DFT results

Pt<sub>7</sub>Ni (Fm-3m), uniaxial [111] strain of -1% / HSEsol / net spin moment 0.47 μ_B/atom
CAl4Cl6O (R3m), at 1 GPa / rVV10 / volume per atom 24.5 A^3/atom
BaCa<sub>3</sub>Ge<sub>4</sub>O<sub>12</sub> (Pm), (100) plane strained biaxially by -2.4% / LMBJ / calculated energy gap 3.31 eV
Mn (P6<sub>3</sub>/mmc), at 10 GPa, starting from the P63/mmc structure / HSE06 / DOS within ~0.2 eV of E<sub>F</sub> 0.616 states/eV per atom
Ga<sub>4</sub>BP<sub>4</sub>Sb (R3m) / MACE-MPA-0 (machine-learned potential) (remark: without LO-TO splitting) / highest Γ-point phonon frequency 462 cm^-1
Fe<sub>2</sub>ZnSi (P4/mmm) / TM / DOS within ~0.2 eV of E<sub>F</sub> 0.868 states/eV per atom / mean Fermi velocity ⟨v<sub>F</sub>⟩ 2.867 10⁵ m/s / near-E<sub>F</sub> spin polarization -68.44 % / largest single-site spin moment (m<sub>max</sub>) 0.717 μB
FePd (Pmma) / MACE-MPA-0 (machine-learned potential) / volume per atom 14.0 A^3/atom
Re<sub>3</sub>S<sub>4</sub>Se<sub>2</sub> (P3m1) / vdW-DF2 / DOS within ~0.2 eV of E<sub>F</sub> 0.960 states/eV per atom
chalcostibite CuSbS<sub>2</sub> (Pnma), uniaxial [010] strain of -3.6% / HSE06 / volume per atom 20.6 A^3/atom [experiment: unstrained CuSbS2 (Pnma): volume 20.70 Å³/atom (diffraction)]
Nb<sub>4</sub>In<sub>3</sub> (I4/mmm) / r²SCAN / density ρ 8.543 g cm⁻³ / mean nearest-neighbour distance 2.865 Å / a-axis lattice constant 3.545 Å / c 22.15 Å / ⟨d⟩ from the In site to its 10 NNs 3.053 Å
TcPt3O6 (Cmmm), +1.5% biaxial strain in the (010) plane / r²SCAN / maximum first-shell bond length around oxygen 2.542 Å / strain perpendicular to the (010) plane -1.295 %
VMn<sub>2</sub>Sn (P4/mmm) / r²SCAN (remark: doubtful) / heat of formation -0.14 eV atom⁻¹
TiRuAl (Amm2), +3% uniaxial strain along [001] / rev-vdW-DF2 / calculated energy gap 0.00 eV
GaBr2 (C2/m), at 3 GPa / LAK / calculated lowest direct bandgap 3.174 eV
MgSc<sub>2</sub>Ir (P4/mmm), (110) plane strained biaxially by +0.5% / PBEsol / calculated energy gap 0.00 eV
BiTaS<sub>4</sub> (P2/m) / r2SCAN+D3(BJ) / ⟨d⟩ from the Bi site to its 6 NNs 2.749 Å